DFT results

When ZrIrCo [Imma] (-1.5% biaxial strain in the (010) plane) is calculated with SG4, the density of states within about 0.2 eV of the Fermi level is 1.156 states/eV per atom.
We ran EV93 on orthorhombic Li2 Sc1 Te4 Y1 [Imma] and found that its hole mass (harmonic mean over directions) is 0.379 m_e.
Experimentally, MgGeO3 (C2/c) has a volume of 10.88 Å³/atom (293 K, diffraction). We ran r2SCAN on post-perovskite magnesium metagermanate [Cmcm] and found that its volume is 9 Å³ per atom.
When ZrPtS4 [P2/c] is calculated with GW (G0W0@r2SCAN), the calculated band gap is 1.9 eV.